First-principles data

GaZnFe$_{4}$C$_{2}$ (P-6m2), neutral V$_{Zn}$ center, 32-atom cell, from the pure elements
functional: DFT-r2SCAN
remark: doubtful: it includes the strain energy of another functional's geometry
ΔE$_{f}$: 1.34 eV

CoZrSi(100) surface (Pnma), 12.8 Å film
functional: vdW-DF-cx
mean density of states in a window of roughly ±0.2 eV centred on E$_{F}$: 0.759 states/eV per atom

ZrIr4Sn6 (I-42m), (001) surface, 9.6 Å film
functional: DFT-r2SCAN
mean density of states in a window of roughly ±0.2 eV centred on E$_{F}$: 0.467 states/eV per atom

Zn$_{5}$Cu$_{4}$Ba$_{2}$ (C2/m)
functional: r2SCAN+SOC
mean density of states in a window of roughly ±0.4 eV centred on E$_{F}$: 0.443 states/eV per atom

CuNpCsS$_{3}$ (Cmcm)
functional: DFT-PBEsol
a-axis lattice constant: 3.921 Å
cell length b: 15.11 Å
unit-cell parameter c: 10.07 Å
experiment: a = 3.964, b = 15.162, c = 10.203 Å (single crystal, 100 K, single-crystal X-ray diffraction, on the paper's own axes)

GaZnAg$_{2}$Sc$_{4}$ (R-3m)
functional: DFT-r2SCAN
a-axis lattice constant: 4.782 Å
unit-cell parameter c: 23.46 Å

Al$_{4}$Cu$_{4}$Mo$_{3}$ (Cm)
functional: DFT-r2SCAN
mean density of states in a window of roughly ±0.4 eV centred on E$_{F}$: 0.477 states/eV per atom

GaMnGe (P4/nmm), Sn$_{Ge}$ center, 1 in 8
functional: DFT-r2SCAN
substitution energy E$_{sub}$: 0.35 eV